DFT results

formula; space group; functional; volume [Å³/atom]; experimental value
CuCl2; Pnnm; r2SCAN+rVV10; 21.2; CuCl2 (C2/m): volume = 21.92 Å³/atom (diffraction)
F7HfInPb; Cm, No. 8; HSE06; 17.3; -